First-principles data

Q: What does MEAM (force field) give for tetragonal Fe2Mn (space group I4/mmm, tetragonal) (-1.5% uniaxial strain along [110])?
A: The elastic strain energy is 0.326 meV/atom and the uniaxial stress (+ tensile, − compressive) is -0.528 GPa.

Task: estimate the rVV10 result for Au5HCl4 (space group I4/mmm).
Answer: wavenumber of the lowest-lying optical phonon at the Brillouin zone centre (negative if imaginary) -525.9 cm^-1

Task: estimate the PBEsol result for monoclinic RuCo4Ni2 (space group Cm, monoclinic) (+0.8% biaxial strain in the (010) plane).
Answer: density of electronic states g(E) within roughly 0.2 eV on either side of the Fermi level 1.306 states/eV per atom, spin polarisation in the vicinity of the Fermi level -31.57 %, largest atomic spin magnetic moment 1.614 μ_B, elastic strain energy 1.596 meV/atom and average in-plane stress (tensile positive) 3.354 GPa

Task: estimate the PET-MAD-S 1.6 (machine-learned potential) result for VWO5 (space group I4mm).
Answer: volume per atom 16.5 A^3/atom

Q: What does PBEsol give for monoclinic LiBiV2O7 (space group C2, monoclinic)?
A: The volume per atom is 13.8 A^3/atom.

Q: What does r2SCAN+rVV10 give for TaWCo4 (space group F-43m) (spins ferromagnetic) (remark: doubtful: it includes the strain energy of another functional's geometry)?
A: The ΔE_f is -0.02 eV atom⁻¹.

Q: What does MACE-MPA-0 (machine-learned potential) give for Lu4ZrO4Se4 (space group C2/m) (remark: without LO-TO splitting)?
A: The highest Γ-point phonon frequency is 592 cm^-1.

Q: What does PET-OMat-S (machine-learned potential) give for β-brass (CuZn)?
A: The bulk elastic modulus is 115 GPa.
Experiment gives it a bulk modulus of 116.1 GPa (298 K, adiabatic, from single-crystal elastic constants, ultrasonic).

Q: What does PBE give for tetragonal AgLiO (space group P4/mmm, tetragonal) (at 2.5 GPa)?
A: The volume per atom is 12.0 A^3/atom.

Task: estimate the SCAN result for RePdAgIn (space group F-43m) (at 4 GPa).
Answer: N(E_F) 0.406 states/eV per atom, average band velocity magnitude at E_F 5.727 10⁵ m/s, spin polarisation in the vicinity of the Fermi level 19.06 % and largest atomic spin magnetic moment 2.162 μ_B

Q: What does r2SCAN give for tetragonal YSc2InN4 (space group I-4m2, tetragonal) (+0.75% biaxial strain in the (001) plane)?
A: The strain along the (001) plane normal is -0.502 %.

Task: estimate the PBEsol result for cinnabar-type HgSe (space group P3121).
Answer: volume per atom 25.2 A^3/atom
Measurements on HgSe (F-43m) find a volume of 28.07 Å³/atom (diffraction).

Q: What does optB88-vdW give for a sheet of ScSbSeTe2 (remark: doubtful)?
A: The E_vac − E_CBM is 4.72 eV.

Q: What does PET-OMAD-S (machine-learned potential) give for Si7C6Ge (space group Cm) (remark: without LO-TO splitting)?
A: The highest Γ-point phonon frequency is 942 cm^-1.

Task: estimate the PBEsol result for cubic TiCrCo4 (space group F-43m, cubic) (-2.25% biaxial strain in the (001) plane).
Answer: density of electronic states g(E) within roughly 0.2 eV on either side of the Fermi level 1.507 states/eV per atom, spin polarisation in the vicinity of the Fermi level -11.52 % and largest atomic spin magnetic moment 2.487 μ_B

Task: estimate the PBE result for orthorhombic Sc3Mn2Cu4Si6 (space group Immm, orthorhombic).
Answer: magnetic moment per atom 0.00 μB per atom

Q: What does SevenNet-l3i5 (machine-learned potential) give for ScLuAl2O6 (space group P-3m1)?
A: The bulk elastic modulus is 187 GPa.

Q: What does PBEsol give for tetragonal RbCdSb (space group P4/nmm, tetragonal)?
A: The ΔE_f is -0.38 eV atom⁻¹.

Q: What does AM05 give for A15 Nb3Sb (-3.6% biaxial strain in the (001) plane) (remark: doubtful)?
A: The density of electronic states g(E) within roughly 0.2 eV on either side of the Fermi level is 0.451 states/eV per atom.

Task: estimate the PBEsol result for trigonal Sn2GeSeTe2 (space group P-3m1, trigonal) (+1.6% biaxial strain in the (0001) plane, other dimensions held).
Answer: average in-plane stress (tensile positive) 1.736 GPa

Task: estimate the HSE06@PBE result for monoclinic hafnium orthosilicate (HfSiO4) (space group P2, monoclinic) (+3% shear strain between [001] and [010]).
Answer: theoretical smallest direct gap 6.478 eV

Q: What does PBE give for monoclinic Mn2PI (space group Cm, monoclinic) (-3% uniaxial strain along [100])?
A: The lattice parameter along the a axis is 6.484 Å, the lattice parameter b is 3.859 Å, the unit-cell edge length c is 6.730 Å, the ρ is 5.568 g/cm³, the average nearest-neighbor distance ⟨d_NN⟩ is 2.548 Å and the shortest I–neighbor distance in the first coordination shell is 3.014 Å.

Task: estimate the r2SCAN result for tetragonal ordered GeSe0.5Te0.5 (space group P4/mmm, tetragonal) (at 1 GPa).
Answer: volume per atom 24.1 A^3/atom

Q: What does PET-OMat-S (machine-learned potential) give for delta-bismuth(III) oxide (space group Pn-3m, cubic)?
A: The volume per atom is 17.4 A^3/atom.
Experiment gives it a volume of 16.19 Å³/atom (diffraction).

Q: What does PBE+D3(BJ) give for monoclinic In5P2AsBi2 (space group Cm, monoclinic) (remark: doubtful: it includes the strain energy of another functional's geometry)?
A: The ΔE_f is -0.03 eV atom⁻¹.

Task: estimate the r2SCAN result for Cd5PbTe6 (space group C2/m).
Answer: ρ 7.294 g/cm³, average nearest-neighbor distance ⟨d_NN⟩ 3.037 Å, lattice parameter along the a axis 22.59 Å, lattice parameter b 4.353 Å, unit-cell edge length c 7.530 Å and interaxial angle β in the conventional cell 109.3 degrees

Task: estimate the HSE06 result for orthorhombic ordered Sn0.5Ge0.5O2 (space group Cmmm, orthorhombic) (+1.5% biaxial strain in the (010) plane).
Answer: theoretical smallest direct gap 1.943 eV

Q: What does MACE-MPA-0+D3(BJ) (machine-learned potential) give for trigonal ordered GeS1.5Se0.5 (space group P3m1, trigonal)?
A: The volume per atom is 20.4 A^3/atom.

Task: estimate the PBE+D3(BJ) result for TaMoS4 (space group Pm).
Answer: average Ta-site bond length (6 nearest neighbors) 2.447 Å

Task: estimate the HSE06@PBE result for Zn4S2SeTe (space group Pmm2) (-3% biaxial strain in the (010) plane).
Answer: theoretical band-gap energy 2.00 eV

Task: estimate the PBE result for CuPt-ordered InGaP2 (space group R3m).
Answer: volume per atom 23.6 A^3/atom

Task: estimate the PET-MAD-S 1.6 (machine-learned potential) result for Ti8C5 (space group R-3m) (-1.5% biaxial strain in the (0001) plane).
Answer: elastic strain energy 6.919 meV/atom and average in-plane stress (tensile positive) -5.971 GPa